AlAsInSb [P3m1, No. 156], neutral As-on-Sb antisite defect (next to 4 In), 32-atom cell, μ_i = μ_i(pure element) by HSE06 (remark: doubtful: it includes the strain energy of another functional's geometry) → formation enthalpy -0.5 eV
barium manganese niobate (Ba₃MnNb₂O₉) [P-3m1, No. 164] by r2SCAN → maximum local spin moment 4.342 Bohr magnetons [observed: ordered moment 4.91 μB (for Mn, 1.5 K, neutron powder diffraction)]
MgCd2SSe2 [Cmc21], (100) surface, 18.9 Å film by PBEsol → electron affinity χ 4.4 eV
Ca₃Gd₄O₉ [R3, No. 146], Sr-for-Ca substitution (site 3 of 3), sublattice concentration 1/6 by PBEsol → total magnetization of the cell 56 Bohr magnetons, maximum local spin moment 6.838 Bohr magnetons